Simulation summary

Cs2NiBr5 (I4mm), (100) surface, 15.0 Å thick layer by vdW-DF-C09 => maximum site-projected spin moment 0.674 μB
NaBa3Ta2O9 (P-3m1), neutral Na-on-Ba antisite (NaBa) (site 1 of 2), 30-site supercell by SCAN => D(E) averaged from about 0.4 eV below to about 0.4 eV above EF 0.683 states/eV per atom
HfZr3NbN5 (I4mm), N-site Se (SeN) (next to 4 Hf, 1 Nb and 1 Zr), 1 out of 25 by hybrid DFT (HSE06) (remark: doubtful) => energy of substitution 4.36 eV
orthorhombic zinc silicon nitride (Pna21), N-site As (AsN) (site 2 of 2), 1 out of 16 by mBEEF => theoretical max. energy gap near EF 2.640 eV, theoretical gap between the highest occupied and lowest unoccupied levels 2.640 eV
Y3ScPt4Ag4 (Cm) by BEEF-vdW (remark: doubtful: it includes the strain energy of another functional's geometry) => mixing energy relative to YPtAg and ScPtAg in the Cmcm structure 10.20 meV per atom
MgZn2WO6 (R3), neutral Mg-site vacancy (VMg), 40-site supercell by r²SCAN0 => theoretical max. energy gap near EF 3.405 eV, theoretical gap between the highest occupied and lowest unoccupied levels 1.644 eV, total spin magnetic moment of the cell 2 μB, maximum site-projected spin moment 0.429 μB
gallium tantalate (GaTaO4) (Pnc2) by HISS => theoretical electronic band gap 5.96 eV; vs observed: GaTaO4 (P2/c): band gap = 4.61 eV (powder, diffuse reflectance)
HfNb6Mo2 (C2/m), (100) surface, 9.8 Å thick layer by hybrid DFT (HSE06) => work function Φ 3.82 eV
CsTlCu2Cl4 (I222) by DFT (PBEsol) => incompressibility 10 GPa
aluminum diboride (AlB2) (P6/mmm), (11-20) surface, 9.0 Å thick layer by vdW-DF3-opt2 => work function Φ 4.88 eV
1T-silicon ditelluride, Te-site I (ITe), 1 out of 36 by r²SCAN+D3(BJ)-ATM (remark: doubtful: it includes the strain energy of another functional's geometry) => energy of substitution -0.67 eV
Ti3CAsN (P-3m1) by HISS => D(E) averaged from about 0.4 eV below to about 0.4 eV above EF 0.256 states/eV per atom
Ca2LaAlN (P4/mmm) by r²SCAN+rVV10 => D(E) averaged from about 0.4 eV below to about 0.4 eV above EF 0.739 states/eV per atom
AgSn2GeAs4 (I-42m), neutral Ag-site vacancy (VAg), 32 atoms per supercell, pure elements as reference by SevenNet-0 (machine-learned potential) => defect formation energy 0.21 eV
NbRu5Al4 (P4/mmm), (110) surface, 8.6 Å thick layer by hybrid DFT (HSE06) => D(E) averaged from about 0.2 eV below to about 0.2 eV above EF 0.495 states/eV per atom
Cs3Li3As2 (R-3m), neutral Cs vacancy (18-fold site), 32-atom cell by r²SCAN+rVV10 => total spin magnetic moment of the cell 0.989 μB, maximum site-projected spin moment 0.054 μB
InSbSSe2 (P3m1), two-dimensional (2D) nanosheet, 2 ML by DFT-LDA (remark: doubtful) => ionization potential (IP) 4.85 eV
Ru4Pt3 (I4/mmm), (110) surface, 9.5 Å film by DFT (PBEsol) => D(E) averaged from about 0.2 eV below to about 0.2 eV above EF 1.114 states/eV per atom
Sb3AsTe3 (C2/m), neutral Sb-site vacancy (VSb) (site 2 of 3), 42 atoms per supercell, pure elements as reference by r²SCAN+D3(BJ) => defect formation energy 0.73 eV
Ti2CoCu3Al2 (Pm), In substituting for Al (5-fold site), 25% In by optB88-vdW => D(E) averaged from about 0.4 eV below to about 0.4 eV above EF 0.721 states/eV per atom
CaMgAl (C2/m) by vdW-DF-C09 => D(E) averaged from about 0.4 eV below to about 0.4 eV above EF 0.578 states/eV per atom
Y4SiSeS2 (P2/m), N substituting for S (site 1 of 2), 12.5% N by hybrid DFT (HSE06) => D(E) averaged from about 0.4 eV below to about 0.4 eV above EF 0.259 states/eV per atom
Pb3Sn2Se4Te (R3m), (11-20) surface, 6.5 Å thick layer by DFT (PBEsol) => surface formation energy 0.46 J m⁻²
Hf4Ti2Al3C3 (C2/c), neutral Al-on-Ti antisite (AlTi), 24 atoms per supercell, pure elements as reference by AM05 (remark: doubtful: it includes the strain energy of another functional's geometry) => defect formation energy 2.12 eV
YSc2CuAl3Ge2 (Amm2), (010) surface, 5.9 Å thick layer by DFT (r2SCAN) => work function Φ 3.55 eV
IrNi3Si4 (R3), neutral Ni vacancy, 32-atom cell by DFT (r2SCAN) => D(E) averaged from about 0.4 eV below to about 0.4 eV above EF 0.282 states/eV per atom
Hf2InTe4 (P2/m), Hf-site Ta (TaHf) (site 1 of 2), 1 out of 8 by DFT (r2SCAN) => lattice parameter along the a axis 6.883 Å, cell length b 4.002 Å, c-axis length 8.619 Å, mean dopant-site bond length (CN = 6) 2.868 Å, change in average atomic volume -0.775 %
Ta2NbAsP2, thin (010)-oriented layer, ~15 Å slab cut parallel to {10-10} of the hexagonal parent structure, with W occupying the outermost Ta sites by BEEF-vdW => D(E) averaged from about 0.2 eV below to about 0.2 eV above EF 0.538 states/eV per atom
Sc3Zn4Al2 (C2/m), (001) surface, 14.5 Å thick layer by hybrid DFT (HSE06) => D(E) averaged from about 0.2 eV below to about 0.2 eV above EF 0.394 states/eV per atom
ordered Cs0.5Rb0.5Au (Amm2) by DFT (r2SCAN) => cell volume per atom 38.2 A^3/atom
Mg3ZrIr4 (P4/mmm), neutral Zr-on-Mg antisite (ZrMg) (site 1 of 3), 32 atoms per supercell, pure elements as reference by PET-MAD-S 1.6 (machine-learned potential) => defect formation energy -2.00 eV
CaYPt2 (Fm-3m), (110) surface, 12.1 Å film by optB88-vdW (remark: doubtful: it includes the strain energy of another functional's geometry) => surface formation energy 1.21 J m⁻²